According to r²SCAN, MgCdTi2O6 (R3) has a K0 of 171 GPa.
According to r²SCAN, Li2BeSiO4 (C2221) has a K0 of 115 GPa.
According to r²SCAN, Al2CoMn (No. 139) has a K0 of 140 GPa.
At the r²SCAN level, Mn2In2O7 (Fd-3m) shows a K0 of 224 GPa. As measured, it has a bulk modulus of 240 GPa (powder, high-pressure X-ray diffraction).
According to r2SCAN+rVV10, AsCl5Rb2 (No. 107) has a K0 of 16 GPa.
According to r²SCAN, LiNa2 (No. 129) has a K0 of 9 GPa.
According to r²SCAN, CCaN2 (No. 166) has a K0 of 75 GPa.
According to r²SCAN, Sc5AsSe4 (Immm) has a K0 of 88 GPa.
According to r²SCAN, GeMo2Ni3 (No. 194) (treated as non-magnetic) has a K0 of 257 GPa.
According to r²SCAN, Zn2Sn2Sb3N (C2) has a K0 of 60 GPa.
At the r²SCAN level, GeHf (No. 62) shows a K0 of 137 GPa.
According to r²SCAN, ordered Hf0.25Ti0.75N (No. 166) has a K0 of 283 GPa.
According to GGA-PBEsol, GeIr (No. 62) has a K0 of 193 GPa.
At the r²SCAN level, CoFe14Si (No. 65) shows a K0 of 177 GPa.
According to r2SCAN+U, LiMn10O20 (No. 15) has a K0 of 115 GPa.
At the r²SCAN level, Ba3Nb4O12 (No. 229) shows a K0 of 192 GPa.